DFT results

Within MS-B86bl, Ag2Pd5S (I4mm, #107) is found to have a volume of 16 Å³/atom.
Within GGA-PBEsol, Al5As4Ga3P4 (P1, #1) (under uniaxial strain of -4.5% in the [100] direction) is found to have a volume of 18 Å³/atom.
AlCuMgTe3 (Cm, #8) was studied in r²SCAN, where its volume equals 29 Å³/atom.
In the lab, CdO (Fm-3m) shows a volume of 12.95 Å³/atom (diffraction). wurtzite CdO (P6_3mc, #186) (starting from the wurtzite structure) was studied in SevenNet-l3i5 (machine-learned potential), where its volume equals 17 Å³/atom.